Q: What does BEEF-vdW give for W2CuAl (Pmmm)?
A: The volume per atom is 14.9 Å^3/atom.

Task: estimate the HLE16 result for SrBeAsH (P3m1).
Answer: harmonic mean of the directional hole effective masses 1.481 m₀

Q: What does HSE06 give for GaAl6P4As3 (R3m) (-2% biaxial strain in the (11-20) plane)?
A: The calculated smallest direct gap is 2.364 eV.

Task: estimate the OFR2 result for tetragonal AgCu₂Ti (No. 119) (remark: doubtful: it includes the strain energy of another functional's geometry).
Answer: formation enthalpy 0.06 eV/atom

Task: estimate the PBEsol result for trigonal ordered Ba₀.₅Ca₀.₅ZnIn (No. 164) (remark: without LO-TO splitting).
Answer: highest Γ-point phonon frequency 195 cm^-1

Task: estimate the PBEsol result for tetragonal BaSrLi (No. 107).
Answer: volume per atom 44.0 Å^3/atom

Task: estimate the HSE06 result for cubic magnesium dioxide.
Answer: calculated band-gap energy 6.35 eV
In experiments on MgO2 (Pa-3), the optical gap is 4.41 eV (nanostructure, UV-Vis absorption).

Task: estimate the r2SCAN result for rhombohedral MgSiS₃ (No. 148).
Answer: static dielectric constant 13.6